According to PET-OMAD-S (machine-learned potential), Cd1 H6 Pt1 (R-3) has an average volume per atom of 9 Å3/atom.

According to PET-MAD-S 1.6 (machine-learned potential), F1 Ga1 Hf1 P2 (P-6m2) has an average volume per atom of 19 Å3/atom.

According to GW (G0W0@PBE), cubic perovskite BaZrO₃ (+1.6% (110) biaxial strain) has a theoretical bandgap energy of 4.3 eV. In the lab, BaZrO3 (Pm-3m) shows an optical gap of 4.76 eV (assuming an indirect gap, at an unstated temperature, from a Tauc plot of transmission, on a single crystal).

At the PBE0 level, Li1 Na1 O1 S1 (P3m1) (pressure: 20 GPa) shows a theoretical bandgap energy of 0.8 eV.

According to DFT-PBE, a sheet of GeS has an E_vac − E_VBM of 4.6 eV.

At the DFT-PBE level, Ge2 Pd6 Si1 (P-6) shows an average volume per atom of 15 Å3/atom.

According to DFT-PBEsol, ordered Ga₀.₅Al₀.₅Sb (P3m1) has a relative total energy (Cm phase taken as zero) of 0.70 meV/atom.

According to DFT-PBE, Ga1 O4 Ta1 (Cmc2₁) (-1% (010) biaxial strain) has an average electron effective mass of 0.68 m0.